Calculated properties

With HLE17, we obtain for NaScSe2 (No. 160) a theoretical lowest direct bandgap of 2.110 eV. With PBEsol+D3(BJ), we obtain for CuAgRb2Te2 (No. 187) a theoretical lowest direct bandgap of 0.746 eV. Calculations on YInTe2 (No. 160) with HSE yield a theoretical lowest direct bandgap of 1.784 eV and a directional harmonic mean hole mass ⟨1/mh*⟩⁻¹ of 0.184 m_e. Calculations on Bi4Te3S3 (Pmn21) (+1.5% shear strain between [010] and [100]) with GLLB-SC yield a theoretical lowest direct bandgap of 1.512 eV. Measurements on unstrained Bi2Te1.5S1.5 (alloy, R-3m) find a band gap of 0.2 eV (ARPES at 10-80 K). With HSE12, we obtain for PtLaSbO6 (No. 149) ((0001) biaxial strain, ε = +0.8%) a theoretical lowest direct bandgap of 4.732 eV. With PBE0, we obtain for AlInBeTeSe3 (No. 1) (under 3 GPa) a theoretical lowest direct bandgap of 2.943 eV. With HSE06+D3(BJ), we obtain for Te4Sb3AsBr4 (No. 8) (lattice parameters set to Te4Sb3AsI4 values) a theoretical lowest direct bandgap of 1.160 eV. With HSEsol, we obtain for NbKS3 (No. 38) a theoretical lowest direct bandgap of 1.586 eV. With MS-B86bl, we obtain for ZnHfN2 (I-42d) a theoretical lowest direct bandgap of 2.934 eV. With DFT-LDA, we obtain for Al2BP2As (No. 119) (ε_[100] = +2%, uniaxial) a theoretical lowest direct bandgap of 0.636 eV. With r²SCAN, we obtain for BeSrSbH (No. 156) (+3% strain along [0001], no Poisson relaxation) a theoretical lowest direct bandgap of 2.421 eV. With GGA-PBEsol, we obtain for Cd5S3Se2 (I-4m2) (-2% uniaxial strain along [001]) a theoretical lowest direct bandgap of 0.747 eV. With HSE, we obtain for Sr2LuAgF8 (I4/mmm) a theoretical lowest direct bandgap of 5.344 eV. Calculations on In3Al4P4As3 (R3m) (at 1 GPa) with DD-r2SCANH yield a theoretical lowest direct bandgap of 2.057 eV. With revPBE0, we obtain for Ga2Ru (No. 70) (under 4.5 GPa) a theoretical lowest direct bandgap of 2.188 eV. Calculations on SnSi2 (C2/m) (on the lattice of GeSi2) with r²SCAN (remark: doubtful: the gap is so narrow that the bands may be crossed or inverted) yield a theoretical lowest direct bandgap of 0.547 eV.